Pb3HgVP4 in No. 215, 4 GPa by SCAN -> calculated band gap 0.00 eV
InYO3 in P3m1, on the lattice of LaYO3 by GGA-PBEsol -> calculated band gap 1.07 eV; vs experimental value: unstrained InYO3 (P63cm): band gap = 3.8 eV (powder, diffuse reflectance edge)
CuPt-ordered In0.5Ga0.5Sb by r2SCANh -> calculated band gap 0.30 eV; vs experimental value: In0.5Ga0.5Sb (alloy, F-43m): band gap = 0.43 eV
CsLuF4 in No. 166 by PBE0@PBE -> calculated band gap 9.90 eV
ScTaV4 in No. 216 by GGA-PBEsol -> calculated band gap 0.00 eV
Na2PdC2 in P-3m1, at 10 GPa by HSE06@PBE -> calculated band gap 1.18 eV; vs experimental value: Na2PdC2 (P-3m1) at ambient pressure: smallest direct gap = 2.09 eV (powder, diffuse reflectance)
AlF3 in No. 221 by LDA -> calculated band gap 7.38 eV; vs experimental value: AlF3 (R-3c): band gap = 11.0 eV (approximate value)
Sb2S in No. 64, 6 GPa by GGA-PBEsol -> calculated band gap 0.00 eV
HfTa2C2Si in No. 164, 5 GPa by vdW-DF-cx -> calculated band gap 0.00 eV
TaSiC2 in No. 156, (0001) biaxial strain, ε = -2.4% by AM05 -> calculated band gap 0.00 eV
BaHF in F-43m by GW (G₀W₀@PBE) -> calculated band gap 6.31 eV
AuCuIn in P3m1 by GGA-PBE -> calculated band gap 0.00 eV
ordered Mg0.5Hg0.5O in No. 156 by rSCAN (remark: doubtful: so small a gap may close between the k-points) -> calculated band gap 0.07 eV
ZnGeN2 in No. 187 by PW91 -> calculated band gap 0.00 eV; vs experimental value: ZnGeN2 (Pna21): band gap = 3.2 eV (powder, diffuse reflectance at room temperature)
HfPtSe4 in No. 10 by optB88-vdW (remark: doubtful: the gap is so narrow that the bands may be crossed or inverted) -> calculated band gap 0.11 eV
TiNbSiGe in Pmm2, +2% biaxial strain in the (001) plane by GGA-PBE -> calculated band gap 0.00 eV